Computed values

HISS run on D0c AlPt3 finished: atomic volume = 14 Å³ per atom
OFR2 run on Ni2B (I4/mcm, No. 140), [001] axis strained uniaxially by -2.4% finished: atomic volume = 8 Å³ per atom; vs observed: unstrained Ni2B (I4/mcm): volume = 8.82 Å³/atom (diffraction)
r²SCANh+SOC run on TaAg3S3Se (R3m, No. 160) finished: atomic volume = 29 Å³ per atom
SevenNet-l3i5 (machine-learned potential) run on Sc2O (P-3m1, No. 164) finished: atomic volume = 15 Å³ per atom
LDA run on Mo2ScSi2 (P4/mbm, No. 127) finished: atomic volume = 15 Å³ per atom
PET-OMat-S (machine-learned potential) run on IrCoRuW (Pmmm, No. 47) finished: atomic volume = 14 Å³ per atom
MACE-MPA-0 (machine-learned potential) run on Nb5HfN6 (P-6m2, No. 187) finished: atomic volume = 11 Å³ per atom
PET-OMAD-S+D3(BJ) (machine-learned potential) run on tetragonal GaAgS2 finished: atomic volume = 20 Å³ per atom; vs observed: volume = 21.15 Å³/atom (diffraction)
PBEsol run on Li2BeBr4 (I-42m, No. 121) finished: atomic volume = 26 Å³ per atom
BEEF-vdW run on AuKRbSb (P21/m, No. 11) finished: atomic volume = 38 Å³ per atom
PBEsol run on zincblende Si0.5Ge0.5 (F-43m, No. 216), +2.4% (111) biaxial strain finished: atomic volume = 22 Å³ per atom
PBEsol run on HgZnZr2Sc8 (I4/mmm, No. 139), [110] axis strained uniaxially by -2% finished: atomic volume = 22 Å³ per atom
HSE06 run on Ca2HfZrSb3P (Pm) finished: atomic volume = 26 Å³ per atom
r2SCAN run on YLa (P-3m1) finished: atomic volume = 36 Å³ per atom
HSE06 run on MgMnCo2 (P4/mmm), -2.25% biaxial strain in the (001) plane (remark: doubtful: it relaxed to a cell whose proportions differ from the given one's by over 8%) finished: atomic volume = 15 Å³ per atom
LDA run on BaGeN (R-3m, No. 166) finished: atomic volume = 23 Å³ per atom
LDA run on rocksalt SrSe finished: atomic volume = 29 Å³ per atom; vs observed: volume = 30.23 Å³/atom (diffraction)
r²SCAN+SOC run on GaAu2Y3 (P4/mmm, No. 123), [100] axis strained uniaxially by +1.5% finished: atomic volume = 23 Å³ per atom
r2SCAN run on Cd3Be2SSe4 (R3m) finished: atomic volume = 23 Å³ per atom
r²SCAN+D4 run on ordered Sr0.5Ca1.5As (Immm, No. 71) finished: atomic volume = 28 Å³ per atom
WC run on Ta2AlLaO8 (Cmmm, No. 65) finished: atomic volume = 12 Å³ per atom
PBEsol run on kotulskite (PdTe) (P63/mmc), -2.25% uniaxial strain along [0001] finished: atomic volume = 21 Å³ per atom; vs observed: unstrained PdTe (P63/mmc): volume = 21.17 Å³/atom (diffraction)
vdW-DF-C09 run on AgCuTl2S2 (P-4m2, No. 115) finished: atomic volume = 22 Å³ per atom
r2SCAN run on Bi2RbAgS4 (C2, No. 5) finished: atomic volume = 31 Å³ per atom